Calculated properties

With GGA-PBEsol, we obtain for CsCl-type ruthenium monosilicide (at 12 GPa) a density of states within about 0.2 eV of the Fermi level of 0.106 states/eV per atom.
Calculations on NiTeSe [P3m1] (-1% uniaxial strain along [0001]) with GGA-PBEsol yield a volume of 19.2 Å³/atom.
Calculations on zinc blende hafnium(IV) carbide [F-43m] with HSE03 (remark: doubtful: the step to a band edge, which was taken from another method's bands, may not hold here) yield a computed band gap of 0.78 eV.
Calculations on a 2D sheet of germanium(II) selenide (+1.5% biaxial strain in its plane) with HSEsol yield an electron affinity of 4.27 eV.
With MACE-MPA-0 (machine-learned potential), we obtain for VNb2TaO8 [P2/m] a bulk modulus of 154 GPa.
Calculations on CsRbCl2 [P-3m1] (+3% biaxial strain in the (0001) plane) with r²SCAN yield a computed smallest direct gap of 5.472 eV.
Calculations on InGa2Al3N6 [P3m1] with GGA-PBEsol yield a computed smallest direct gap of 1.006 eV.
With GGA-PBEsol, we obtain for a sheet of WSSe (-1.6% biaxial strain in its plane) (remark: doubtful) an electron affinity of 4.00 eV.
Calculations on yttrium indate [R3c] with GGA-PBEsol yield a formation energy of -2.64 eV/atom.
With PBE0@PBE, we obtain for ordered In0.25Ga0.75Se [P3m1] a computed smallest direct gap of 1.975 eV.
As measured, unstrained SnO2 (rutile, P42/mnm) has a highest zone-centre phonon of 782 cm⁻¹ (single crystal, B2g). Calculations on rutile tin(IV) oxide [P42/mnm] (-2% uniaxial strain along [001]) with rigid-ion Morse (force field) (remark: without LO-TO splitting) yield a highest zone-center phonon frequency of 862 cm-1.
With rev-vdW-DF2, we obtain for HfSSe [P2/m] (-1.5% biaxial strain in the (100) plane) a lowest optical phonon at the zone centre (negative if imaginary) of 37.07 cm⁻¹.
Calculations on PbCO3 [R3m] with MACE-MPA-0 (machine-learned potential) yield a lowest optical phonon at the zone centre (negative if imaginary) of 78.39 cm⁻¹.
Calculations on Mg5S2Se2Te [I-4m2] with optB88-vdW yield a bulk modulus of 45 GPa.
With LDA, we obtain for B2 CuZr (-1.5% biaxial strain in the (111) plane) a volume of 16.0 Å³/atom.
Calculations on HfGeSiN4 [Pm] with GGA-PBE yield a mean distance from the Hf site to its 4 nearest neighbours of 2.021 Å.
With GGA-PBEsol, we obtain for Li8HfO6 [R-3] (+3.6% biaxial strain in the (0001) plane) a strain normal to the (0001) plane of -2.112 %.
Calculations on magnesium titanium trioxide [P4mm] with mBJ (remark: doubtful) yield a hole mass (harmonic mean over directions) of 1.579 m_e.
With rSCAN, we obtain for TaW2N3 [P-6m2] a density of states within about 0.2 eV of the Fermi level of 0.386 states/eV per atom.
With GFN1-xTB (tight binding), we obtain for Al3P2As [P3m1] (-1.6% biaxial strain in the (0001) plane) an energy relative to the unstrained cell of 5.308 meV/atom and a mean in-plane stress, positive in tension of -2.547 GPa.
With optB86b-vdW, we obtain for Fe2Co2PdPtMnNi [R3m] (at 3 GPa) a density of states at the Fermi level of 1.222 states/eV per atom, a spin polarisation near the Fermi level of -63.39 % and a largest spin moment on one atom of 3.352 μB.
With r2SCAN+D4, we obtain for In3Sb2As [I-4m2] a volume of 32.6 Å³/atom.
Experimentally, InSb (F-43m) has a highest zone-centre phonon of 179.5 cm⁻¹ (300 K, THz-TDS and far-FTIR reflectivity). With SevenNet-0 (machine-learned potential), we obtain for NaCl-type indium monoantimonide (remark: without LO-TO splitting) a highest zone-center phonon frequency of 49 cm-1.
With GGA-PBEsol, we obtain for SrLa2SnO6 [P21/c] a computed band gap of 1.86 eV.